Calculated properties

DFT (r2SCAN) predicts that a substitutionally disordered alloy of Cu2ZnSiSe3S (Pmn21) has an average volume per atom of 20.3 Å³ per atom.

r2SCAN+rVV10 gives CaPdCl6 (P-31c) an average volume per atom of 25.9 Å³ per atom.

DFT (r2SCAN) predicts that a substitutionally disordered alloy of RuHf0.267Si0.733 (Pm-3m) has an average volume per atom of 13.5 Å³ per atom.

DFT (r2SCAN) gives MnCoAs (Pnma) an average volume per atom of 13.3 Å³ per atom.

r2SCAN+U gives a random alloy of Gd0.75Dy0.25VO3 (Pnma) an average volume per atom of 11.4 Å³ per atom.

DFT (r2SCAN) predicts that Eu2Cu(SO4)2(TeO3)2 (P-1) has an average volume per atom of 13.8 Å³ per atom. Experimentally, Eu2Cu(SO4)2(TeO3)2 (P-1) has a volume of 13.73 Å³/atom (298 K, diffraction).

r2SCAN+rVV10 gives Ba2O (P4/nmm) an average volume per atom of 40.9 Å³ per atom.

r2SCAN+rVV10 gives a random alloy of Pb0.622Zn0.378Se (Fm-3m) (remark: The cell didn't keep the structure that is given, since its atoms moved up to 1.2 Å from their sites, so its values are those of a distorted form) an average volume per atom of 26.6 Å³ per atom.

DFT (r2SCAN) gives a substitutionally disordered alloy of V0.067Be0.933Te (F-43m) an average volume per atom of 23.2 Å³ per atom.

r2SCAN+rVV10 gives Ba2Al (C2/m) an average volume per atom of 47.0 Å³ per atom.

DFT (r2SCAN) predicts that a substitutionally disordered alloy of Gd2TiSnO7 (Fd-3m) has an average volume per atom of 12.5 Å³ per atom.

DFT (r2SCAN) predicts that a substitutionally disordered alloy of LaAs0.75V0.25O4 (P21/c) has an average volume per atom of 13.9 Å³ per atom.

r2SCAN+rVV10 predicts that Ba6Hf5S16 (I4/mmm) has an average volume per atom of 25.3 Å³ per atom.

r2SCAN+rVV10 gives NbTeSe (P3m1) an average volume per atom of 24.5 Å³ per atom.

r2SCAN+rVV10 gives a substitutionally disordered alloy of Mg0.886Cd0.114Te (F-43m) an average volume per atom of 33.5 Å³ per atom.

DFT (r2SCAN) gives a random alloy of Co2MnGe0.25Ga0.75 (Fm-3m) an average volume per atom of 11.4 Å³ per atom.